Benchmark for Eu2(CN2)Cl2 (C2/m)

### Volume
| source | value | notes |
|---|---|---|
| lab | 20.79 Å³/atom | diffraction |
| GGA-PBEsol | 19.42 Å³/atom | calculated |
| GGA-PBE | 20.92 Å³/atom | calculated |
| r²SCAN | 20.5 Å³/atom | calculated |
| PET-OMat-S (machine-learned potential) | 20.94 Å³/atom | calculated |
| MACE-MPA-0 (machine-learned potential) | 20.67 Å³/atom | calculated |